Crystal	Symmetry	Case	Functional	Remark	Result	experiment
Ni2Pd2GeSi	P-6	-	PBE	-	enthalpy of formation -0.54 eV atom⁻¹	-
Hg3Zr	Pm-3m	-	PET-MAD-S 1.6 (machine-learned potential)	-	c11 76.17 GPa; c12 76.89 GPa; c44 28.27 GPa	-
Ga3As2Sb	I-4m2	-	PET-OMat-S (machine-learned potential)	-	c44 42.90 GPa; Hill-averaged Poisson ratio 0.241; empirically estimated Vickers hardness 5.018 GPa; longitudinal sound velocity v_l (polycrystalline) 4.349 km s⁻¹; transverse elastic wave velocity in the polycrystal 2.540 km s⁻¹; θ_D from elastic constants 283.7 K	-
WFeN2	P-6m2	shear strain of +0.75% between the [11-20] and [0001] directions	PBEsol	-	near-Fermi-level density of states (DOS, window half-width ≈ 0.4 eV) 0.554 states/eV per atom; maximum local spin moment 2.392 Bohr magnetons; energy relative to the unstrained structure 0.045 meV per atom; τ_shear 0.315 GPa	-
GaAs	-	-	PBEsol	without LO-TO splitting	highest optical phonon frequency at Γ 263 cm⁻¹	highest zone-centre phonon = 269 cm⁻¹ (far-infrared ellipsometry)
Be2LiBO3F2	R32	-	r2SCAN+D3(BJ)	-	volume 8.8 Å^3/atom	-
ordered W0.5Mo0.5S2	R3m	+1% strain applied along the [11-20] axis	vdW-DF-C09	-	m_h* (harmonic average over directions) 0.616 m_e	-
CdIn2F4	I4/mmm	-	PBEsol	-	volume 18.4 Å^3/atom	-
SnCdO3	R32	-	MACE-MPA-0 (machine-learned potential)	without LO-TO splitting	highest optical phonon frequency at Γ 600 cm⁻¹	-
MoWS2Se2	Pm	-1.5% (001) biaxial strain	GW (G0W0 from PBE)	doubtful	calculated bandgap 1.15 eV	MoWS2Se2 (alloy, P63/mmc): optical gap = 1.74 eV (nanostructure, UV-Vis absorbance)
Ag2BeSiC2	P-6m2	-	LDA	-	near-Fermi-level density of states (DOS, window half-width ≈ 0.2 eV) 0.265 states/eV per atom	-
GaP	-	-	PBE	-	volume 21.3 Å^3/atom	volume = 20.24 Å³/atom (diffraction)
Ti2ScKO6	Pmm2	-	r2SCAN	doubtful: it includes the strain energy of another functional's geometry	enthalpy of formation -3.25 eV atom⁻¹	-
cubic perovskite MgCsF3	-	-	r2SCAN	-	calculated bandgap 7.99 eV	-
zinc-blende Si0.5Ge0.5	F-43m	at 3 GPa	GFN1-xTB (tight binding)	without LO-TO splitting	highest optical phonon frequency at Γ 355 cm⁻¹	Si0.5Ge0.5 (diamond-type random alloy, Fd-3m): highest zone-centre phonon = 490 cm⁻¹ (film, 300 K, Raman scattering)
Ni3FeB4	Pm	shear strain of +5.4% between the [010] and [001] directions	MACE-MPA-0 (machine-learned potential)	-	energy relative to the unstrained structure 10.37 meV per atom; τ_shear 7.738 GPa	-
BN	P-6m2	uniaxial [11-20] strain of +3%, laterally clamped	GFN1-xTB (tight binding)	without LO-TO splitting	highest optical phonon frequency at Γ 1191 cm⁻¹	unstrained BN (hexagonal, AA' stacking, P63/mmc): highest zone-centre phonon = 1366 cm⁻¹ (Raman spectroscopy)
2H-CuInO2	P63/mmc	-	HSE06	-	calculated bandgap 1.70 eV	-
W2Mo2BP	P21	-	optB86b-vdW	doubtful: it includes the strain energy of another functional's geometry	enthalpy of formation -0.10 eV atom⁻¹	-
GeSi3O8	Immm	-	PBEsol	-	cell parameter a 5.465 angstrom; cell length b 5.994 angstrom; unit cell dimension c 6.042 angstrom; mass per unit volume 4.779 g/cm3; ⟨d_NN⟩ 1.779 angstrom	-
SnPtTe4	-	sheet	HSEsol	doubtful: the gap is so narrow that the bands may be crossed or inverted	calculated bandgap 0.14 eV	-
cuprite Cu2O	-	-	LDA	-	volume 12.2 Å^3/atom	volume = 12.96 Å³/atom (diffraction)
NiCuAl	I-4m2	-	r2SCAN	-	near-Fermi-level density of states (DOS, window half-width ≈ 0.2 eV) 0.532 states/eV per atom; ⟨v_F⟩ 7.225 10⁵ m/s	-
CoEr4Si12	Im-3m	-	PBE	-	volume 16.4 Å^3/atom	-